Simulation summary

[r2SCAN, against HSE06's band edges] fergusonite NbYO4 (space group No. 15), Co in an interstitial position (Co_i): donor level below the CBM = 0.71 eV, acceptor ionisation energy (EA − EV) = 5.00 eV, deepest defect transition level, from the nearer of the VBM and CBM = 2.51 eV
[r2SCAN+rVV10] Ru2MgCa3NaSi2 (space group No. 129): modulus of rigidity (G) = 26 GPa, modulus of elasticity = 62 GPa
[hybrid DFT (HSE06)] Sb2O3 (space group Cmcm): calculated smallest direct gap = 3.97 eV, calculated band gap including spin-orbit coupling = 3.76 eV [observed: Sb2O3 (Fd-3m): optical gap = 4.0 eV (roughly, for indirect transitions, at an unstated temperature, by optical measurements); Sb2O3 (Pccn): optical gap = 3.32 eV (taking the transition as direct, at an unstated temperature, by diffuse reflectance, on a powder)]
[hybrid DFT (HSE06)] Al7Zn7CuGeP8S8 (space group No. 8): calculated bandgap = 1.71 eV
[r2SCAN+rVV10] In2C3N6 (space group No. 150), (11-20) slab: surface energy = 0.73 J m⁻²
[r2SCAN+U] Mo3Rb7O13 (space group No. 2): formation energy = -2.07 eV per atom
[r2SCAN+rVV10] B4AsP3 (space group No. 156): calculated smallest direct gap = 2.53 eV
[DFT (r2SCAN)] Zr5Si2SbO (space group Cmcm): modulus of rigidity (G) = 88 GPa, modulus of elasticity = 221 GPa
[DFT (r2SCAN)] TaZr3N4 (space group No. 123): formation energy = -1.69 eV per atom
[DFT (r2SCAN)] Ta8Sc8N16H (space group No. 187), no spin: formation energy = -1.76 eV per atom
[DFT (r2SCAN)] AlAu (space group No. 62), (101) slab: surface energy = 1.17 J m⁻²
[hybrid DFT (HSE06)] Mg4B6O13 (space group No. 217) (remark: or more): minimum vertical separation between the two lowest conduction bands near the CBM (HSE06) = 3 eV